MACE-MPA-0 (machine-learned potential) run on Mg4ZnO5 (space group I4/mmm) finished: bulk modulus B0 = 153 GPa
PBE+D3(BJ) run on TiSSe (space group P-3m1), on the lattice of SnSSe (remark: doubtful) finished: N(E) within ~0.2 eV of EF = 0.217 states/eV per atom
PET-OMat-S (machine-learned potential) run on Ce2GaSb4As (space group I4mm), -1.2% biaxial strain in the (001) plane finished: mean atomic volume = 25 Å^3/atom
PET-OMat-S (machine-learned potential) run on β-Y2Si2O7 (space group C2/m) finished: mean atomic volume = 13 Å^3/atom [experimental value: volume 12.92 Å³/atom (280 K, diffraction)]
PBE+D3(BJ) run on SnGeSiN4 (space group Pm), +1% uniaxial strain along [100] finished: calculated minimum direct band gap = 1.792 eV
DFT (PBE) run on cubic ZrO2 (space group Fm-3m), at 3 GPa finished: reciprocal of the direction-averaged inverse hole effective mass = 0.709 mₑ
HSE06@PBE run on rhombohedral CsGeCl3, +0.75% biaxial strain in the (0001) plane finished: calculated band gap Eg = 2.8 eV
r2SCAN meta-GGA run on Nb3W2Mo2 (space group Fmm2), +1.5% biaxial strain in the (001) plane finished: cell length a = 3.251 Å, lattice parameter b = 4.608 Å, c lattice constant = 31.54 Å, ρ_calc = 11.79 g/cm³, ⟨dNN⟩ = 2.740 Å, minimum distance from Nb to its nearest neighbors = 2.762 Å